{"formula": "tetragonal VCo5Cu2 intermetallic", "sg": "I4/mmm", "xc": "PBEsol", "remark": "doubtful", "computed energy gap [eV]": 0.00}
{"formula": "Sr2AuP", "sg": "R3m", "xc": "r²SCAN", "electron band mass [m0]": 0.40}
{"formula": "monoclinic CH7N7O4", "sg": "Pc", "xc": "HSE06+D3", "V/N [Å3/atom]": 9.1, "lab value": "volume 9.59 Å³/atom (293 K, diffraction)"}
{"formula": "orthorhombic BaSrAl4S8 (barium strontium aluminum sulfide)", "sg": "C222", "case": "(100) in-plane biaxial strain of -2%", "xc": "HSE06", "V/N [Å3/atom]": 23.9}
{"formula": "Ru3Co3Ni", "sg": "I4mm", "case": "-4.5% biaxial strain in the (001) plane, other dimensions held", "xc": "r²SCAN", "computed energy gap [eV]": 0.00}
{"formula": "monoclinic Cd5SnS5Se", "sg": "Cm", "xc": "r²SCAN", "V/N [Å3/atom]": 26.3}
{"formula": "Ba3NiNb2O9", "sg": "P-3m1", "case": "-2.25% uniaxial strain along [11-20]", "xc": "r²SCAN", "remark": "doubtful", "electron band mass [m0]": 1.22}
{"formula": "monoclinic RuGaO4 (ruthenium gallium oxide)", "sg": "P21/c", "xc": "HSE06", "net magnetic moment μ [Bohr magnetons per atom]": 0.17}
{"formula": "hexagonal TiPt2CoGe2 (titanium platinum cobalt germanide)", "sg": "P-6m2", "xc": "LDA", "electronic DOS in a window of about ±0.2 eV centered on the Fermi energy [states/eV per atom]": 0.986, "spin polarisation near the Fermi level [%]": -1.79, "largest local magnetic moment (spin contribution) [μB]": 0.168}
{"formula": "La2PtCuAl4", "sg": "Amm2", "xc": "PBEsol", "remark": "without LO-TO splitting", "ω_max(Γ) [1/cm]": 361}
{"formula": "trigonal Re2Co3Zn intermetallic", "sg": "P-3m1", "xc": "r²SCAN", "V/N [Å3/atom]": 12.5}
{"formula": "rhombohedral Zr2Ti2CN3", "sg": "R3m", "xc": "revTPSS", "electronic DOS in a window of about ±0.2 eV centered on the Fermi energy [states/eV per atom]": 0.349}